Simulation summary

ordered K0.5Na0.5InBr2 (space group #10) by r2SCAN+SOC -> heat of formation -1.37 eV/atom
ReNi2 (space group Cmcm) by SevenNet-0 (machine-learned potential) (remark: without LO-TO splitting) -> maximum zone-center phonon frequency (no LO-TO splitting) 233 cm-1
AuI (space group #216) by rSCAN -> average volume per atom 33.7 Å^3/atom [observed: AuI (P42/ncm): volume 32.48 Å³/atom (diffraction)]
In2AlBN4 (space group #82), +1% uniaxial strain along [110] by PET-OMat-S (machine-learned potential) -> strain energy per atom 0.949 meV atom⁻¹, stress along the uniaxial loading direction (positive for tension) 2.566 GPa